Simulation summary

## InGa3N4 (space group P63mc)
DFT (PBEsol) results
computed lowest direct bandgap: 1.122 eV
expt.: InGa3N4 (alloy, P63mc): band gap 2.55 eV (film, 105 nm, 295 K, optical transmission)

## TiWAl (space group P$\bar{6}$m2), at p = 7.5 GPa
DFT (PBEsol) results
average volume per atom: 15 A^3/atom

## 14H-silicon carbide, biaxial ε$_{∥}$ = +2%, (0001) plane
DFT (PBE) results
remark: doubtful: the result may have an error that comes from the set-up or the analysis
electron band mass: 0.45 m₀
expt.: unstrained SiC (α, wurtzite, P63mc): electron mass 0.6 m_e

## Pb$_{3}$ZnSe$_{4}$ (space group R$\bar{3}$m)
GFN1-xTB (tight binding) results
average volume per atom: 25 A^3/atom

## w-boron nitride (space group P6$_{3}$mc), +2% [0001] uniaxial strain
DFT (PBEsol) results
energy relative to the unstrained structure: 7.114 meV/atom
uniaxial stress σ (positive in tension): 19.45 GPa

## NiTeO$_{3}$ (nickel tellurite) (space group Pnma)
r2SCAN meta-GGA results
maximum spin magnetic moment on a single atom: 1.650 Bohr magnetons
expt.: ordered moment 1.88 μB (for Ni, along b, 2.5 K, neutron powder diffraction)

## RuNi$_{3}$Si$_{8}$ (space group P4/mmm)
SevenNet-l3i5 (machine-learned potential) results
elastic stiffness constant C$_{44}$: 40.30 GPa

## theta-dinickel silicide (space group P6$_{3}$/mmc), at p = 6 GPa
DFT (PBE) results
lattice constant a: 3.882 Å
length of lattice vector c: 4.927 Å
crystallographic density D$_{x}$: 7.512 g/cm³
average nearest-neighbor distance ⟨d$_{NN}$⟩: 2.315 Å
mean Si-site bond distance (CN = 11): 2.454 Å
expt.: Ni2Si (NiAs type, P63/mmc) at ambient pressure: a = 3.797, c = 4.898 Å; Ni2Si (θ, hexagonal, P63/mmc) at ambient pressure: density 7.88 g/cm³ (X-ray)

## WVS4 (space group No. 187), -3% (0001) biaxial strain
DFT-LDA results
density of states within about 0.2 eV of the Fermi energy: 0.478 states/eV per atom
maximum spin magnetic moment on a single atom: 0.000 Bohr magnetons

## GeSi$_{3}$O$_{8}$ (space group C2/m), biaxial ε$_{∥}$ = +0.75%, (010) plane
HSE06 hybrid DFT results
computed lowest direct bandgap: 5.494 eV

## CsCu$_{3}$O$_{2}$ (space group P$\bar{3}$m1)
PBEsol+U results
average volume per atom: 20 A^3/atom
expt.: volume 21.65 Å³/atom (diffraction)

## Ga4TeSeS2 (space group No. 156)
r2SCAN+D3(BJ) results
remark: doubtful: it includes the strain energy of another functional's geometry
E$_{f}$: -0.6 eV atom⁻¹